Calculated properties

Within LDA, Pt$_3$SSe$_5$ (space group No. 156) is found to have a volume per atom of 19.0 Å³ per atom. TaTiBa$_2$O$_6$ (space group No. 123) was studied in SevenNet-0 (machine-learned potential), where its volume per atom equals 13.7 Å³ per atom. Within PBEsol, CdAgSb (space group No. 216) is found to have a volume per atom of 23.3 Å³ per atom. Within PBEsol, IrSrEu$_2$O$_6$ (space group No. 225) is found to have a volume per atom of 14.6 Å³ per atom. In$_2$GaAsBi$_2$ (space group No. 156) (under 2 GPa pressure) was studied in PET-OMAD-S (machine-learned potential), where its volume per atom equals 31.0 Å³ per atom. corundum-type In2O3 (space group R-3c) (+1% biaxial strain in the (10-10) plane) was studied in SevenNet-0 (machine-learned potential), where its volume per atom equals 13.4 Å³ per atom. Measurements on unstrained In2O3 (R-3c) find a volume of 12.61 Å³/atom (diffraction). Within MACE-MPA-0 (machine-learned potential), ZrAl$_2$CaO$_6$ (space group No. 123) is found to have a volume per atom of 10.0 Å³ per atom. Fe3Co2Pd (space group P-3m1) was studied in SevenNet-0 (machine-learned potential), where its volume per atom equals 12.1 Å³ per atom. Within PBE, HgFe$_4$Mn$_2$Ge (space group No. 166) (remark: not the ground state) is found to have a volume per atom of 12.9 Å³ per atom. Within MACE-MPA-0 (machine-learned potential), MnCdMgO$_3$ (space group No. 156) is found to have a volume per atom of 14.5 Å³ per atom. Within MACE-MPA-0 (machine-learned potential), Ru$_2$BaSrO$_6$ (space group No. 225) is found to have a volume per atom of 13.0 Å³ per atom. MoZrN$_2$ (space group No. 164) ((11$\bar{2}$0) biaxial strain, ε = +1%) was studied in LDA, where its volume per atom equals 10.8 Å³ per atom. Within PBE, Ni$_{16}$Cr$_6$Si$_7$ (space group No. 225) is found to have a volume per atom of 11.5 Å³ per atom. Within r2SCAN+rVV10, 1T-TaSe2 (space group P-3m1) is found to have a volume per atom of 22.2 Å³ per atom. In experiments on TaSe2 (P63/mmc), the volume is 21.75 Å³/atom (diffraction). Within PET-OMat-S (machine-learned potential), Fe (space group I4/mmm) (remark: doubtful) is found to have a volume per atom of 10.3 Å³ per atom. Measurements on Fe (Im-3m) find a volume of 11.76 Å³/atom (298 K, diffraction). Within revPBE, alpha-Ga2O3 (space group R-3c) (at 6 GPa) is found to have a volume per atom of 10.1 Å³ per atom. In the lab, Ga2O3 (C2/m) at ambient pressure shows a volume of 10.44 Å³/atom (273 K, diffraction). ruthenium metal (Ru) was studied in PBE, where its volume per atom equals 13.8 Å³ per atom. Measurements on Ru (P63/mmc) find a volume of 13.57 Å³/atom (diffraction). Within PET-OMAD-S (machine-learned potential), alpha-cesium tin triiodide (space group No. 221) (under uniaxial strain of -1.6% in the [001] direction) is found to have a volume per atom of 45.2 Å³ per atom. As measured, unstrained CsSnI3 (Pnma) has a volume of 43.59 Å³/atom (300 K, diffraction). Within PBE, Sn$_2$C$_5$Si (space group No. 160) is found to have a volume per atom of 12.6 Å³ per atom. Within MACE-MPA-0 (machine-learned potential), HfSnSi$_2$O$_8$ (space group No. 47) is found to have a volume per atom of 10.5 Å³ per atom. Within r2SCAN, Bi$_2$Ag$_3$Cs$_3$ (space group No. 187) is found to have a volume per atom of 41.7 Å³ per atom. Cu2NiSn (space group Pmmn) (+3% biaxial strain in the (001) plane) was studied in PBE, where its volume per atom equals 14.7 Å³ per atom. Experimentally, unstrained Cu2NiSn (Fm-3m) has a volume of 13.26 Å³/atom (diffraction). TiPtSi2 (space group Pmn21) (+1% biaxial strain in the (001) plane) was studied in PBE, where its volume per atom equals 15.7 Å³ per atom. Pd8Ge3Si (space group Pmm2) was studied in PBEsol, where its volume per atom equals 14.4 Å³ per atom.